## monoclinic MnTeO3F [P21/c]
PBE+U results
lattice constant a: 5.118 Å
lattice constant b: 5.388 Å
lattice constant c: 12.63 Å
β of the conventional cell: 105.9 °

## trigonal LiPdGaCl6 [P-31c]
r²SCAN results
volume: 20.0 Å³/atom

## monoclinic ordered In0.6Al0.4As0.8Sb0.2 [Cm]
GGA-PBE results
hole mass (harmonic mean over directions): 0.077 m_e

## MnPd2 [Pnma], +1% uniaxial strain along [001]
GGA-PBEsol results
density of states within about 0.4 eV of the Fermi level: 0.555 states/eV per atom
largest spin moment on one atom: 3.770 μB
energy relative to the unstrained cell: 0.856 meV/atom
uniaxial stress, positive in tension: 1.894 GPa
expt.: unstrained MnPd2 (orthorhombic, Pnma): ordered moment = 4 μB (powder, for Mn, sample with 32 at% Mn, neutron diffraction)

## rhombohedral Sc2BiAlO6 [R3]
r²SCAN results
formation energy: -3.03 eV/atom

## cubic FeIrNi2 [Fm-3m]
GGA-PBE results
remark: doubtful: a missing or small moment may come from starting with too little spin, or none
volume: 11.8 Å³/atom

## VSeTe, nanosheet
GGA-PBE results
formation energy: -0.50 eV/atom

## monoclinic In [C2/m]
LAK results
computed band gap: 0.00 eV
expt.: In (phase not stated): band gap = 0 eV (a metal, no gap)

## TaS2 [R-3m]
vdW-DF2 results
volume: 21.8 Å³/atom
expt.: TaS2 (Fmm2): volume = 35.06 Å³/atom (diffraction)

## hexagonal Ta2NbN3 [P-6m2]
PET-OMAD-S (machine-learned potential) results
formation energy: -1.36 eV/atom

## cubic Si3C5 [P-43m], biaxially strained by -2.25% in the (001) plane
GFN1-xTB (tight binding) results
remark: without LO-TO splitting
highest zone-center phonon: 861 cm-1

## orthorhombic ordered Ba0.5Ca0.5NbO3 [Amm2]
SevenNet-0 (machine-learned potential) results
volume: 13.9 Å³/atom

## rhombohedral CuCo3 [R-3m]
SevenNet-0 (machine-learned potential) results
bulk modulus: 182 GPa

## orthorhombic PdPt2Ni [Pmmm]
EAM (force field) results
shear modulus (Hill average): 62.51 GPa
Young's modulus (Hill average): 173.0 GPa
Poisson's ratio (Hill average): 0.384
longitudinal speed of sound in a polycrystal: 4.458 km/s
transverse speed of sound in a polycrystal: 1.936 km/s
elastic Debye temperature: 271.3 K

## monoclinic LiNbO3 [P21/c], uniaxial strain ∥ [100]: -0.75%
GGA-PBEsol results
computed band gap: 3.40 eV
expt.: unstrained LiNbO3 (trigonal, R3c): band gap = 4.0 eV

## cubic ordered Zn0.25Cd0.75Te [P-43m], uniaxial strain ∥ [110]: -3.6%
GGA-PBE results
volume: 34.4 Å³/atom

## orthorhombic Hf5TaN6 [Amm2], biaxially strained by +1.6% in the (001) plane
GGA-PBE results
lattice constant a: 5.547 Å
lattice constant b: 3.168 Å
lattice constant c: 16.08 Å
density: 13.60 g/cm³
mean distance to the nearest neighbour: 2.247 Å
shortest distance from Hf to its first shell of neighbours: 2.243 Å

## tetragonal ordered Ga0.25Al0.75S [I-42m], pressure: 7.5 GPa
GGA-PBEsol results
volume: 16.7 Å³/atom

## rhombohedral ordered Al0.5In1.5O3 [R3], (0001) plane strained biaxially by +1.6%, remaining dimensions unchanged
HSE03 results
computed band gap: 2.64 eV

## orthorhombic ordered Ge0.5Si0.5ZrO4 [Cmm2], lattice parameters set to HfZr2SiO8 values
PBE+U results
electron effective mass: 0.57 m_e

## cubic Al4PN3 [P-43m]
MACE-MPA-0 (machine-learned potential) results
Vickers hardness (empirical estimate): 10.71 GPa
longitudinal speed of sound in a polycrystal: 9.105 km/s
transverse speed of sound in a polycrystal: 4.877 km/s
elastic Debye temperature: 697.0 K

## cubic TmLi2In [Fm-3m], lattice parameters set to TmAu2In values
MACE-MPA-0 (machine-learned potential) results
longitudinal speed of sound in a polycrystal: 3.399 km/s
transverse speed of sound in a polycrystal: 2.002 km/s
elastic Debye temperature: 239.4 K

## triclinic NaAg2NiF6 [P1]
r²SCAN results
magnetic moment: 0.30 μB/atom

## orthorhombic CrB4 [Immm], biaxially strained by +2% in the (010) plane
GGA-PBEsol results
longest distance from B to its first shell of neighbours: 1.846 Å
strain normal to the (010) plane: -0.614 %